Calculated properties

crystal	symmetry	system	lab value	functional	volume [Å³ per atom]
zincblende BP	F$\bar{4}$3m, #216	under uniaxial strain of -1.2% in the [001] direction	unstrained BP (F-43m): volume = 11.77 Å³/atom (diffraction)	r2SCANh	11.5